DFT results

Crystal & Space group & System & Theory & Average volume per atom [A^3/atom] & measured \\
\hline
TbAuIn & P63/mmc & no spin & DFT-r2SCAN & 23 & TbAuIn (P-62m): volume 22.49 Å³/atom (diffraction) \\
FeCrBr4 & P21212 & - & r2SCAN+U+rVV10 & 26 & - \\
Ni$_2$Li$_3$O$_5$ & No. 5 & - & r2SCAN+U & 8 & - \\
TiNiNaO$_4$ & No. 11 & - & DFT-r2SCAN & 12 & - \\